[r²SCAN0] RuAl2 in Fddd: calculated band gap = 1.35 eV [experimental value: band gap 0.3 eV (polycrystal, 95% dense, Arrhenius fit of resistivity above 500 K)]
[optB88-vdW] Cd₂SrAs₂ in P-3m1, trigonal: volume = 26.3 Å³ per atom
[GGA-PBE] TaRuBa₂O₆ in Fm-3m, cubic: density of states within about 0.2 eV of the Fermi level = 0.358 states/eV per atom, spin polarisation near the Fermi level = -87.03 %, largest spin moment on one atom = 0.748 μB
[GGA-PBE] RuNiGeSi in P21, +0.5% uniaxial strain along [010]: volume = 13.2 Å³ per atom
[GGA-PBE] Ti in Im-3m: volume = 17.3 Å³ per atom [experimental value: volume 17.68 Å³/atom (298 K, diffraction)]
[GGA-PBE] CuCr₅Ge₃ in P6₃/mcm, hexagonal: lattice constant a = 7.407 Å, lattice constant c = 4.990 Å
[MACE-MPA-0 (machine-learned potential)] Al₃NiPt in P3m1, trigonal (remark: without LO-TO splitting): highest zone-center phonon frequency = 356 cm⁻¹
[MACE-MPA-0 (machine-learned potential)] Zn₄KAsO₃ in P-6m2, hexagonal: shear modulus (Hill average) = 25.19 GPa, Young's modulus (Hill average) = 66.29 GPa, elastic constant C11 = 128.9 GPa, elastic constant C12 = 61.17 GPa, elastic constant C13 = 26.67 GPa, elastic constant C33 = 80.58 GPa
[HSE06@PBE] Zr3Si3N8 in R3: calculated band gap = 3.79 eV
[PET-OMat-S (machine-learned potential)] GeSi₅C₅Sn in P3m1, trigonal, +1% biaxial strain in (0001), no Poisson relaxation: energy relative to the unstrained cell = 2.574 meV/atom, mean in-plane stress, positive in tension = 3.196 GPa
[r²SCAN] AlPN2 in P-6m2: density of states within about 0.2 eV of the Fermi level = 0.360 states/eV per atom
[PET-MAD-S 1.6+D3(BJ) (machine-learned potential)] Hg₂SeTe in R3m, rhombohedral: shear modulus (Hill average) = 11.64 GPa, Young's modulus (Hill average) = 32.06 GPa, elastic constant C11 = 63.43 GPa, elastic constant C12 = 34.08 GPa, elastic constant C13 = 32.23 GPa, elastic constant C33 = 68.32 GPa
[GGA-PBEsol] KS in P-62m, hexagonal: density = 1.996 g/cm³, mean distance to the nearest neighbour = 2.640 Å, lattice constant a = 8.456 Å, lattice constant c = 5.734 Å, mean distance from the S site to its first shell of neighbours = 2.126 Å [experimental value: density 1.973 g/cm³, a = 8.49, c = 5.84 Å (Na2O2 type, X-ray diffraction)]
[GGA-PBE] Zr₄HfN₅ in R-3m, rhombohedral: lattice constant a = 3.237 Å, lattice constant c = 39.81 Å, density = 8.457 g/cm³, mean distance to the nearest neighbour = 2.281 Å, shortest distance from Hf to its first shell of neighbours = 2.258 Å, longest distance from Hf to its first shell of neighbours = 2.258 Å
[GGA-PBEsol] AlGaMn₄B₄ in Cmmm, orthorhombic, +2% isotropic strain within the (010) plane: longest distance from Mn to its first shell of neighbours = 2.164 Å, strain normal to the (010) plane = -1.954 %
[r²SCAN] Ga3AlAs4 in P3m1, +3.6% uniaxial strain along [0001] (remark: without LO-TO splitting): highest zone-center phonon frequency = 352 cm⁻¹
[GGA-PBE] ZrSiO₄ in F-43m, cubic: volume = 23.8 Å³ per atom [experimental value: ZrSiO4 (I41/amd): volume 10.99 Å³/atom (diffraction)]
[GGA-PBEsol] AlGaCu₂O₄ in P-3m1, trigonal, +3.6% biaxial strain in (10-10), no Poisson relaxation (remark: without LO-TO splitting): highest zone-center phonon frequency = 705 cm⁻¹
[rSCAN] portlandite CaH₂O₂, +1.5% biaxial strain in (0001), no Poisson relaxation: hole mass (harmonic mean over directions) = 1.345 m_e
[HSE] PtCrCs₄F₁₂ in R-3m, rhombohedral: net magnetic moment = 0.11 μB per atom
[PET-OMAD-S (machine-learned potential)] TiSiC2 in P3m1, P3m1 order with 25% unlike pairs: energy relative to the P63mc order = -31.99 meV/atom
[PET-OMat-S (machine-learned potential)] AlCoTaTi in Pmmm, orthorhombic (remark: without LO-TO splitting): highest zone-center phonon frequency = 391 cm⁻¹
[r²SCAN] TiHfC₂ in C2/m, monoclinic, +2.4% isotropic strain within the (100) plane: lattice constant a = 10.42 Å, lattice constant b = 3.260 Å, lattice constant c = 5.636 Å, density = 8.827 g/cm³, mean distance to the nearest neighbour = 2.232 Å, shortest distance from C to its first shell of neighbours = 2.202 Å
[LDA] InZnGe in F-43m, cubic (remark: doubtful: the cell is unstable against strain in DFT): elastic constant C11 = 54.82 GPa, elastic constant C12 = 63.10 GPa, elastic constant C44 = -22.32 GPa